Formula & Space group & System & Theory & Volume [Å³/atom] & measured \\
\hline
wurtzite GaN & P63mc & +2.4% uniaxial strain along [1-100] & GFN1-xTB (tight binding) & 13 & unstrained GaN (P63mc): volume = 11.52 Å³/atom (diffraction) \\
Mg4RhAg & P4/mmm & at 3 GPa & HSE & 17 & - \\